First-principles data

CuCsCl2Br [Cmcm] by PBEsol → density of states within about 0.2 eV of the Fermi level 0.749 states/eV per atom, spin polarisation near the Fermi level -81.51 %, largest spin moment on one atom 0.497 μB
3R-Ta2CS2 [R-3m], sheet, 1 layer by PBE → density of states within about 0.2 eV of the Fermi level 0.263 states/eV per atom
PtPd3Ni2Si3 [Amm2], (010) surface, 10.6 Å film by r²SCAN → density of states within about 0.2 eV of the Fermi level 0.297 states/eV per atom
fcc Ir [Fm-3m], (001) surface, 5.8 Å film by LDA → density of states within about 0.2 eV of the Fermi level 1.151 states/eV per atom
B2 AlCo [Pm-3m], (1 1 0) face, 12.0 Å thick film by LDA → density of states within about 0.2 eV of the Fermi level 0.482 states/eV per atom
rock-salt NbC [Fm-3m], (0 0 1) face, 13.3 Å thick film by PBE → density of states within about 0.2 eV of the Fermi level 0.328 states/eV per atom
orthorhombic CoP by LDA → density of states within about 0.2 eV of the Fermi level 0.545 states/eV per atom
MoVO2 [P-3m1], (10-10) face, 4.7 Å thick film by PBEsol (remark: doubtful: the cells may differ in a second way, such as a distortion that only some of them made, so their differences needn't come from the stated change) → density of states within about 0.2 eV of the Fermi level 0.416 states/eV per atom
TaVC [P3m1], (11-20) surface, 4.5 Å film by r²SCAN → density of states within about 0.2 eV of the Fermi level 0.837 states/eV per atom
Rh2CdSn [Fm-3m], (110) surface, 4.5 Å film by PBEsol (remark: doubtful) → density of states within about 0.2 eV of the Fermi level 0.613 states/eV per atom
TiNbSiGe [Cm], (010) surface, 7.2 Å film by PBE → density of states within about 0.2 eV of the Fermi level 0.772 states/eV per atom
Al2Ba3Si2 [Immm], (0 1 0) face, 12.8 Å thick film by r²SCAN → density of states within about 0.2 eV of the Fermi level 0.574 states/eV per atom
In [Im-3m], (001) surface, 5.6 Å film by LDA+SOC → density of states within about 0.2 eV of the Fermi level 0.610 states/eV per atom
NbTaC2 [C2/m] by PBE → density of states within about 0.2 eV of the Fermi level 0.346 states/eV per atom
CaF2-type Al2Pt, (1 1 0) face, 6.3 Å thick film by optB86b-vdW → density of states within about 0.2 eV of the Fermi level 0.544 states/eV per atom
Co2CeSi2 [I4/mmm], (1 0 0) face, 5.8 Å thick film by r²SCAN (remark: doubtful) → density of states within about 0.2 eV of the Fermi level 1.579 states/eV per atom
MoW2Si6, (100)-oriented slab, film thickness ca. 12 Å, Miller indices {112} in the underlying tetragonal lattice, As substitution at the outermost Si positions by SCAN → density of states within about 0.2 eV of the Fermi level 0.376 states/eV per atom
ZnNa6Ge2 [C2/m], (0 1 0) face, 10.4 Å thick film by vdW-DF → density of states within about 0.2 eV of the Fermi level 0.200 states/eV per atom
Si2CGe [P3m1] by optB86b-vdW → density of states within about 0.2 eV of the Fermi level 0.131 states/eV per atom
Sn2AgCo [Pmn21], (1 0 0) face, 5.8 Å thick film by PBEsol → density of states within about 0.2 eV of the Fermi level 0.845 states/eV per atom
Co2CaAs2 [I4/mmm], (1 0 1) face, 7.5 Å thick film by LDA → density of states within about 0.2 eV of the Fermi level 0.643 states/eV per atom, largest spin moment on one atom 0.000 μB
NbTi2CN2 [Immm] by PBEsol → density of states within about 0.2 eV of the Fermi level 0.367 states/eV per atom
RhLi4H4 [I4/m], (0 0 1) face, 6.1 Å thick film by PBEsol → density of states within about 0.2 eV of the Fermi level 0.181 states/eV per atom
FeMn3Te4 [P-3m1], (10-10) face, 7.1 Å thick film by PBEsol → density of states within about 0.2 eV of the Fermi level 0.819 states/eV per atom, spin polarisation near the Fermi level 0.12 %, largest spin moment on one atom 3.637 μB
Si3C2Ge [I-4m2], (100) surface, 6.5 Å film by PBE → density of states within about 0.2 eV of the Fermi level 0.196 states/eV per atom
Bi2AlIn [R-3m], (11-20) face, 6.4 Å thick film by PBE → density of states within about 0.2 eV of the Fermi level 0.764 states/eV per atom
Ni2Pt [Immm] by PBE → density of states within about 0.2 eV of the Fermi level 1.464 states/eV per atom, mean Fermi velocity 2.727 10⁵ m/s, spin polarisation near the Fermi level -68.94 %, largest spin moment on one atom 0.688 μB
VTiO4 [P-421m], (1 0 0) face, 4.6 Å thick film by r²SCAN → density of states within about 0.2 eV of the Fermi level 0.249 states/eV per atom, spin polarisation near the Fermi level 100 %, largest spin moment on one atom 0.713 μB
Ti2AuCu [P4mm], (110) surface, 9.0 Å film by PBEsol → density of states within about 0.2 eV of the Fermi level 0.855 states/eV per atom
MnP [Pnma], (1 0 0) face, 7.7 Å thick film by PBE → density of states within about 0.2 eV of the Fermi level 0.670 states/eV per atom, spin polarisation near the Fermi level -11.50 %, largest spin moment on one atom 2.642 μB
L10 PtNi by PBEsol → density of states within about 0.2 eV of the Fermi level 1.531 states/eV per atom, mean Fermi velocity 3.215 10⁵ m/s, spin polarisation near the Fermi level -40.91 %, largest spin moment on one atom 0.644 μB; vs experiment: Ni0.5Pt0.5 (alloy, Fm-3m): ordered moment 0.28 μB (for Ni, magnetic diffuse neutron scattering)
Na6SiTe [P-6m2], (11-20) face, 13.3 Å thick film by LDA → density of states within about 0.2 eV of the Fermi level 0.315 states/eV per atom